According to AFQMC on the volume (with the RPA's size correction), CdTe has a volume by AFQMC of 34.32 Å³ per atom, a correction by AFQMC to the volume of -2.6 % and a bulk modulus by AFQMC of 45 GPa. When CdTe (F-43m) is measured, the volume is 34.01 Å³/atom (diffraction) and the bulk modulus is 42 GPa (zincblende, powder, high-pressure XRD).